{"formula": "TlSnBi", "sg": "P3m1, #156", "xc": "LDA", "average volume per atom [Å³/atom]": 28.6}
{"formula": "AlSe", "sg": "I4/mmm, #139", "xc": "HSE06", "average volume per atom [Å³/atom]": 19.9}
{"formula": "CdZn5Se3S3", "sg": "R3, #146", "case": "1/1 SL", "xc": "GGA-PBEsol", "average volume per atom [Å³/atom]": 21.6}
{"formula": "Ti2Ta2C3", "sg": "C2/m, #12", "xc": "GGA-PBEsol", "average volume per atom [Å³/atom]": 11.7}
{"formula": "Pt3Au", "sg": "Pm-3m, #221", "xc": "EAM (force field)", "average volume per atom [Å³/atom]": 15.5}
{"formula": "Zr4Ag", "sg": "I4/mmm, #139", "xc": "GGA-PBEsol", "average volume per atom [Å³/atom]": 21.1}
{"formula": "Mg2ZnAs2", "sg": "P3m1, #156", "xc": "r2SCAN+D3(BJ)", "average volume per atom [Å³/atom]": 19.5}
{"formula": "NbVRu4Zn2", "sg": "P4/mmm, #123", "case": "1/1 SL", "xc": "r²SCAN", "average volume per atom [Å³/atom]": 14.0}
{"formula": "ordered AgAl0.5Ga0.5O2", "sg": "P-6m2, #187", "case": "2/2 SL", "xc": "OFR2", "average volume per atom [Å³/atom]": 11.4}
{"formula": "Cu3Au-type Pd3Sn", "xc": "r²SCAN", "average volume per atom [Å³/atom]": 16.0, "observed": "volume = 15.71 Å³/atom (diffraction)"}
{"formula": "Ti3Sn", "sg": "Pm-3n, #223", "xc": "MACE-MPA-0 (machine-learned potential)", "average volume per atom [Å³/atom]": 17.9}
{"formula": "D022 TiAl3", "xc": "PET-OMat-S (machine-learned potential)", "average volume per atom [Å³/atom]": 15.8}
{"formula": "U2SbAsSe2", "sg": "P-4m2, #115", "case": "1/1 SL", "xc": "r²SCAN", "average volume per atom [Å³/atom]": 24.7}
{"formula": "A15 V3Ga", "sg": "Pm-3n, #223", "xc": "GGA-PBEsol", "average volume per atom [Å³/atom]": 13.2}
{"formula": "TaCoIr", "sg": "Pmma, #51", "case": "2/2 SL", "xc": "r²SCAN", "average volume per atom [Å³/atom]": 14.0}
{"formula": "TaIr", "sg": "P4/mmm, #123", "xc": "TPSS", "average volume per atom [Å³/atom]": 15.9, "observed": "TaIr (Pmma): volume = 15.47 Å³/atom (diffraction)"}
{"formula": "ordered Mo0.5W0.5Pt2Co", "sg": "C2/m, #12", "case": "2/2 SL", "xc": "EAM (force field)", "average volume per atom [Å³/atom]": 14.5}
{"formula": "HfAuIn", "sg": "F-43m, #216", "xc": "r²SCAN", "average volume per atom [Å³/atom]": 22.1}
{"formula": "BaPbTi2O6", "sg": "P4mm, #99", "case": "1/1 SL", "xc": "MS2", "remark": "doubtful", "average volume per atom [Å³/atom]": 12.4}
{"formula": "SrMgSb", "sg": "I4/mmm, #139", "xc": "r²SCAN", "average volume per atom [Å³/atom]": 29.7}
{"formula": "ordered CdSi0.5Ge0.5N2", "sg": "I-4, #82", "case": "1/1 SL", "xc": "HSE06", "average volume per atom [Å³/atom]": 12.4}
{"formula": "Ti3Ag3Pt2", "sg": "R-3m, #166", "case": "1/1 SL", "xc": "PET-MAD-S 1.6 (machine-learned potential)", "average volume per atom [Å³/atom]": 16.1}
{"formula": "LaYScGaC", "sg": "Pmmm, #47", "case": "3/3 SL", "xc": "GGA-PBEsol", "average volume per atom [Å³/atom]": 22.0}
{"formula": "HgCu2SbSe2S2", "sg": "Cm, #8", "case": "2/2 SL", "xc": "GGA-PBEsol", "average volume per atom [Å³/atom]": 23.0}